DFT results

Compound & Symmetry & Case & Theory & Remark & Result & lab value \\
\hline
CoPt2Ni9 & P4/mmm & -0.8% uniaxial strain along [100] & EAM (force field) & - & volume 11.2 Å³/atom & - \\
SeBr3 & Cm & on the lattice of TeBr3 & rev-vdW-DF2 & doubtful & electron effective mass 1.73 m_e & - \\
monoclinic C$_{20}$H$_{12}$As$_{4}$S$_{4}$ & C2/c, monoclinic & - & DFT (LDA) & doubtful: it includes the strain energy of another functional's geometry & formation energy 0.09 eV/atom & - \\
rhombohedral Cr$_{2}$O$_{8}$Sr$_{3}$ & R$\bar{3}$m, rhombohedral & uniaxial [0001] strain of +1.5% & DFT-PBEsol & - & volume 13.6 Å³/atom & unstrained Cr2O8Sr3 (R-3m): volume 13.89 Å³/atom (diffraction) \\
double perovskite La$_{2}$LiO$_{6}$Ta & - & - & revPBE0 & - & volume 13.2 Å³/atom & - \\
UCoSb2 & P4/nmm & - & DFT-PBEsol & not the ground state & bulk modulus 105 GPa & - \\
InB3NP3 & Pm & - & BEEF-vdW & - & density of states within about 0.2 eV of the Fermi level 0.208 states/eV per atom & - \\
tetragonal AuRhScSn & I$\bar{4}$m2, tetragonal & - & DFT-PBEsol & - & density of states within about 0.2 eV of the Fermi level 0.600 states/eV per atom; mean Fermi velocity 3.470 10⁵ m/s & - \\
tetragonal CeIn$_{2}$Li$_{4}$Y & P4/mmm, tetragonal & - & MACE-MPA-0 (machine-learned potential) & - & lowest optical phonon at the zone centre (negative if imaginary) 65.99 cm⁻¹ & - \\
tetragonal BaCuGa$_{3}$ & I4mm, tetragonal & biaxial ε$_{∥}$ = +0.8%, (001) plane & DFT-PBEsol & - & volume 21.0 Å³/atom & - \\
tetragonal Br$_{5}$Rb$_{2}$V & I4mm, tetragonal & uniaxial [001] strain of -0.8% & DFT-HSE06 & - & largest spin moment on one atom 1.994 μB & - \\
Ba3Ta2CrO9 & P-3m1 & - & r2SCAN+rVV10 & - & formation energy -3.21 eV/atom & - \\